DFT results

Within rSCAN, a 2D sheet of InGaSe2 (remark: doubtful) is found to have an electron affinity of 4.04 eV.
Pt7NiGe4Si4 (Pm) ((001)-plane biaxial strain: +1%) was studied in DFT-PBE, where its volume equals 15.9 Å³ per atom.
Within PET-OMat-S (machine-learned potential), lanthanum ferrite (LaFeO3) (Pnma) ((010) in-plane biaxial strain of +2.25%, no out-of-plane cell relaxation) is found to have an energy relative to the unstrained cell of 13.42 meV/atom and a mean in-plane stress, positive in tension of 7.220 GPa.
DyScTe2 (R-3m) was studied in SevenNet-0 (machine-learned potential), where its energy of formation equals -1.26 eV per atom.
Within MACE-MPA-0 (machine-learned potential), Hf3TiSe8 (Pmm2) is found to have a volume of 30.4 Å³ per atom.
wurtzite aluminum nitride (in the GaN lattice) was studied in PET-MAD-S 1.6 (machine-learned potential), where its shear modulus (Hill average) equals 120.5 GPa, its Young's modulus (Hill average) equals 282.5 GPa, its elastic constant C11 equals 323.8 GPa, its elastic constant C12 equals 71.34 GPa, its elastic constant C13 equals 48.46 GPa and its elastic constant C33 equals 310.0 GPa. As measured, unstrained AlN (P63mc) has a shear modulus of 130 GPa and a C11 of 410.5 GPa (single crystal, ultrasonic pulse-echo). As measured, unstrained AlN (hexagonal, P63mc) has a Young's modulus of 350 GPa (ceramic) and a C33 of 395 GPa (single crystal, 298 K). As measured, unstrained AlN (wurtzite, P63mc) has a C12 of 149 GPa (298 K) and a C13 of 99 GPa (298 K).
Within DFT-PBE, Sc3InN4 (P-43m) ((111)-plane biaxial strain: -1%) is found to have a volume of 14.8 Å³ per atom.
Hf2Au (I4/mmm) was studied in SevenNet-l3i5 (machine-learned potential), where its volume equals 20.6 Å³ per atom. When it is measured, the volume is 20.19 Å³/atom (diffraction).
Within DFT-PBEsol, defect chalcopyrite cadmium thiogallate (I-4) (uniaxial strain ε = +3% along [100]) is found to have a lattice constant c of 10.13 Å, a density of 3.991 g/cm³, a mean distance to the nearest neighbour of 2.336 Å, a shortest distance from Cd to its first shell of neighbours of 2.523 Å, a longest distance from Cd to its first shell of neighbours of 2.530 Å and a mean transverse strain of -0.940 %. In experiments on unstrained CdGa2S4 (defect chalcopyrite, I-4), a = 5.577, c = 10.08 Å (298 K) and the density is 4.03 g/cm³.
TiCoAl2 (Fm-3m) (on the lattice of FeCoAl2) was studied in MACE-MPA-0 (machine-learned potential), where its longitudinal speed of sound in a polycrystal equals 8.429 km/s, its transverse speed of sound in a polycrystal equals 4.061 km/s and its elastic Debye temperature equals 600.3 K.
Within DFT-r2SCAN, cubic perovskite BaFeO3 is found to have a density of states within about 0.2 eV of the Fermi level of 0.131 states/eV per atom, a spin polarisation near the Fermi level of 71.12 % and a largest spin moment on one atom of 3.454 μB.
HfWO5 (Pm) ((100)-plane biaxial strain: +3%) was studied in DFT-PBE, where its longest distance from W to its first shell of neighbours equals 2.042 Å and its strain normal to the (100) plane equals -2.007 %.
Pb3ZrTi2O9 (P4mm) was studied in DFT (LDA), where its mean electron mass equals 0.77 electron masses.
WAl2 (Fm-3m) was studied in EAM (force field) (remark: without LO-TO splitting), where its top optical phonon equals 189 cm⁻¹.
Within DFT-PBE, WCrGe2Si2 (Amm2) ((001)-plane biaxial strain: +2%) is found to have a longest distance from W to its first shell of neighbours of 2.706 Å and a strain normal to the (001) plane of -0.820 %.
Within DFT-PBE, K2AgF4 (I4/mmm) (+1.5% biaxial strain in the (110) plane) is found to have a density of states within about 0.2 eV of the Fermi level of 0.359 states/eV per atom.
Within DFT-PBEsol, CuAuH2O2 (Pm) (on the lattice of NaAuH2O2) is found to have a density of states within about 0.2 eV of the Fermi level of 0.211 states/eV per atom.
NaAl2As2 (R-3m) was studied in rev-vdW-DF2 (remark: without LO-TO splitting), where its top optical phonon equals 324 cm⁻¹.
Pb2SSe (R-3m) was studied in DFT-PBE, where its volume equals 28.4 Å³ per atom.
L10 IrMn ((110)-plane biaxial strain: +2.4%) was studied in SevenNet-l3i5 (machine-learned potential), where its energy relative to the unstrained cell equals 11.66 meV/atom and its mean in-plane stress, positive in tension equals 5.408 GPa.
Within DFT-PBEsol, MgZnSeTe (Pmm2) (+1% biaxial strain in the (001) plane) is found to have a hole mass (harmonic mean over directions) of 0.310 m_e, an energy relative to the unstrained cell of 0.815 meV/atom and a mean in-plane stress, positive in tension of 0.518 GPa.
Sr2HfZrO6 (I4/m) was studied in DFT-PBE (remark: without LO-TO splitting), where its top optical phonon equals 794 cm⁻¹.
Within DFT (LDA), BaPd2PAs (P4/mmm) ((001)-plane biaxial strain: +1%) (remark: doubtful) is found to have a density of states within about 0.2 eV of the Fermi level of 0.394 states/eV per atom.
RuNiGeSi (Pm) was studied in DFT-PBEsol, where its energy of formation equals -0.44 eV per atom.
WMoSe3Te (P3m1) was studied in PBE+D3(BJ) (remark: without LO-TO splitting), where its top optical phonon equals 343 cm⁻¹.
In3GaO6 (R3) was studied in DFT-PBE, where its lattice constant a equals 5.455 Å, its lattice constant c equals 14.45 Å, its density equals 6.827 g/cm³, its mean distance to the nearest neighbour equals 2.077 Å, its shortest distance from In to its first shell of neighbours equals 2.134 Å and its longest distance from In to its first shell of neighbours equals 2.311 Å.
Within DFT (LDA), Al4TeSe2S (P3m1) ([1-100], [0001] shear strain component = +2.25%) is found to have a computed band gap of 0.54 eV.
Within PET-OMat-S (machine-learned potential), Al4C2Sn (R3m) (remark: without LO-TO splitting) is found to have a top optical phonon of 809 cm⁻¹.
Sc2AlN3 (Immm) (on the lattice of Sc2GaN3) was studied in DFT-PBE, where its mean distance to the nearest neighbour equals 2.172 Å and its mean distance from the Al site to its 6 nearest neighbours equals 2.179 Å.
Ti3AlN (Pm-3m) (+1.5% biaxial strain in the (001) plane, other dimensions held) was studied in DFT-PBE, where its energy relative to the unstrained cell equals 6.288 meV/atom and its mean in-plane stress, positive in tension equals 4.653 GPa.
Cs2PbO3 (Cmc21) (-1% uniaxial strain along [001]) was studied in PET-MAD-S 1.6 (machine-learned potential), where its volume equals 22.5 Å³ per atom.
Within DFT-PBE, Cd4SSeTe2 (Pm) (uniaxial strain ε = +0.5% along [010]) is found to have a lattice constant a of 7.311 Å, a lattice constant b of 4.492 Å, a lattice constant c of 7.724 Å, a density of 5.341 g/cm³, a mean distance to the nearest neighbour of 2.669 Å and a shortest distance from Te to its first shell of neighbours of 2.799 Å.